First-principles data

Task: estimate the DFT-r2SCAN result for orthorhombic praseodymium scandium oxide.
Answer: volume 13.2 Å³/atom
In experiments on PrScO3 (Pnma), the volume is 13.01 Å³/atom (298 K, diffraction).

Q: What does DFT-r2SCAN give for AlCu4Ca (Cmmm, no. 65)?
A: The volume is 15.4 Å³/atom.